Compound & Symmetry & Case & expt. & Method & Result \\
\hline
AlSbTeZn & R3m & - & - & HSE06 hybrid DFT & calculated smallest direct band-gap energy E$_g$,dir 2.01 eV; calculated E$_g$ (with SOC) 1.77 eV \\
CsHO$_7$S$_2$ & P$\bar{1}$ & - & - & r2SCAN+rVV10 & shear modulus of elasticity 8 GPa; modulus of elasticity 20 GPa \\
V3Fe & Fm-3m & - & - & r2SCAN meta-GGA & shear modulus of elasticity 68 GPa; modulus of elasticity 175 GPa \\
InNi$_6$Pb & P4/mmm & - & - & r2SCAN+DMFT at 600 K with a fixed double counting, paramagnetic & charge gap of the paramagnetic DMFT solution 0.0 eV; maximum instantaneous local moment along a single axis (DMFT) 0.99 μ_B; largest long-lived local moment along one axis in paramagnetic DMFT 0.20 μ_B \\
CoNd3P2 & Pnma, No. 62 & - & - & r2SCAN meta-GGA & cell volume per atom 22 Å3/atom \\
CrF$_4$Sr & I4/mcm & element: Cr & - & r2SCAN+U (U by linear response) & E$_g$ (r2SCAN+U, own U, V = 0) 5.20 eV \\
natisite-type Li$_2$O$_5$SiV & - & - & ordered moment 0.63 μB (for V, at 1.44 K, by neutron diffraction, on a powder) & r2SCAN+U & maximum on-site magnetic moment 0.71 μ_B; saturation magnetic polarisation J$_s$ 0.00 T; ferromagnetic stabilization energy relative to the lowest competing magnetic order -1 meV per magnetic atom \\
CoScTe & F$\bar{4}$3m & - & - & the RPA on a second structure type (on r2SCAN's orbitals) & random phase approximation (RPA) energy difference, ZrBeSi prototype minus this structure 277 meV atom⁻¹; magnitude of the RPA energy difference from the ZrBeSi-type phase 277 meV atom⁻¹ \\
Al$_4$Ir$_2$Mn & R$\bar{3}$m & - & - & r2SCAN with spin-orbit coupling, self-consistent & magnetic anisotropy constant K (r²SCAN, self-consistent) -3.25 MJ/m³; MAE per magnetic atom (r2SCAN, self-consistent) -2.112 meV \\
Ba$_2$ClP & R$\bar{3}$m & - & - & AFQMC on cohesion (with the RPA's size correction) & AFQMC cohesive energy 4.09 eV per atom; relative correlation contribution to the cohesive energy 32 % \\
Hf$_3$O$_{13}$Pb$_3$SrTe & R3m & no spin & - & r2SCAN meta-GGA & formation energy per atom -2.6 eV per atom \\
Ba$_3$CrO$_6$ & Cmc2$_1$ & - & - & HSE06 hybrid DFT & net spin moment 0.0 Bohr magnetons per atom \\